Computed values

LiSbTeO6 (space group R3) by r²SCAN -> E_form -1.4 eV atom⁻¹
rorisite (CaClF) (space group P4/nmm) by r²SCAN -> E_form -3.5 eV atom⁻¹
CaTh4Pd15 (space group P4/mmm) by r²SCAN -> E_form -0.9 eV atom⁻¹
Ca3(BO3)P (space group P63/mmc) by r²SCAN -> E_form -2.6 eV atom⁻¹
Heusler Co2FeGe (space group Fm-3m) by r²SCAN -> E_form -0.2 eV atom⁻¹; vs experimental value: formation enthalpy = -46.39 kJ/mol (powder, 298 K, high-temperature direct synthesis calorimetry)
Ba2Cu2NbF12 (space group P-1) by r2SCAN+U -> E_form -3.2 eV atom⁻¹
ErNi3Si (space group I4mm) by r²SCAN -> E_form -0.6 eV atom⁻¹
BeSeO4 (space group I-4) by r²SCAN -> E_form -1.4 eV atom⁻¹; vs experimental value: BeSeO4 (phase not stated): formation enthalpy = -892.4 kJ/mol (298 K)